DFT-r2SCAN predicts that Al3Tb2Ge4 (space group Cmce, No. 64) has an E_form of -0.48 eV per atom.
DFT-r2SCAN predicts that Sc3SiN2 (space group P63/mmc, No. 194) has a net magnetization of 0.00 μ_B/atom.
DFT-r2SCAN gives BeLiH3 (space group C2, No. 5) a volume per atom of 9.1 Å3/atom. Experimentally, BeLiH3 (Pnma) has a volume of 6.30 Å³/atom (diffraction).
DFT-r2SCAN gives Ga6Co5Fe (space group Immm, No. 71) a net magnetization of 0.00 μ_B/atom.
DFT-r2SCAN gives In2NbTi3C2 (space group P3m1, No. 156) a net magnetization of 0.00 μ_B/atom.
DFT-r2SCAN gives Fe3Hf2Si (space group P63/mmc, No. 194) a volume per atom of 14.2 Å3/atom.
r²SCAN+rVV10 predicts that a beta-magnesium sulfate(021) slab has an IP of 7.95 eV.
DFT-r2SCAN predicts that Ga4ZnMn5 (space group P4/mmm, No. 123) (remark: the magnetic order is undecided) has a net magnetization of 0.35 μ_B/atom.
r²SCAN+rVV10 predicts that Mg2BaN2 (space group P-3m1, No. 164) has an E_form of -0.80 eV per atom.
DFT-HSE06 predicts that Te2O5 (space group P21) has a calculated minimum direct energy gap of 3.50 eV.
DFT-HSE06 predicts that CeHf3O8 (space group P-1) has a calculated minimum direct energy gap of 3.94 eV.
DFT-r2SCAN gives elpasolite Rb2NaAlF6 (space group Fm-3m) a net magnetization of 0.00 μ_B/atom.
DFT-r2SCAN predicts that ZnAgLaAs2 (space group P21/m, No. 11) has an ion-clamped dielectric constant (r²SCAN) of 15.38.
the RPA on formation and cohesion (on r²SCAN's orbitals) gives Ti2ZrH4 (space group Fd-3m, No. 227) (remark: from hcp Zr and hcp Ti) an ACFDT-RPA formation energy of -0.44 eV per atom.
DFT-r2SCAN gives half-Heusler IrZrSb a volume per atom of 21.1 Å3/atom.
DFT-r2SCAN gives NiMn3 (space group I4/mmm, No. 139) a net magnetization of 1.02 μ_B/atom.
DFT-r2SCAN gives cubic thallium(III) oxide a mass density of 10.18 g/cm^3, an E_hull (compound itself excluded from the hull) of -235 meV atom⁻¹ and an E_coh of 3.32 eV per atom. When it is measured, the density is 10.038 g/cm³ (273 K, vacancy-containing, oxygen-deficient sample) and the cohesive energy is 3.12 eV per atom (heats of formation).
G₀W₀@HSE06 gives alpha-NbO2 (space group I41/a) a smallest direct quasiparticle gap from G0W0 on top of HSE06 of 1.93 eV and a minimum direct gap minus fundamental gap (G0W0 on HSE06) of 0.15 eV.
DFT-r2SCAN gives Y5Sb3 (space group P63/mcm, No. 193) a mass density of 6.08 g/cm^3, an E_hull (compound itself excluded from the hull) of -17 meV atom⁻¹, an E_coh of 4.62 eV per atom and a density of states at the Fermi energy of 0.61 per eV per atom.
the RPA on formation and cohesion (on r²SCAN's orbitals) gives CuBS2 (space group I-42d, No. 122) a RPA atomization energy per atom of 4.07 eV per atom and an ACFDT-RPA formation energy of -0.49 eV per atom.
DFT-PBEsol predicts that a Cr2BaAs2(107) slab (space group I4/mmm, No. 139) has an E_surf of 1.09 J m-2.
DFT-r2SCAN gives KSn3As3 (space group Pnma) an ion-clamped dielectric constant (r²SCAN) of 12.00.
DFT-r2SCAN predicts that La15Ni8O32 (space group Cm) (remark: the magnetic order is undecided) has a maximum magnetic moment on an individual atom of 1.48 μ_B, a magnetization of 0.14 T, an absolute value of the spin polarization at EF of 100 % and a min(E_non-FM) − EFM of -8 meV per magnetic atom.
DFT-r2SCAN predicts that Co3CdN (space group Pm-3m) has an incompressibility of 200 GPa.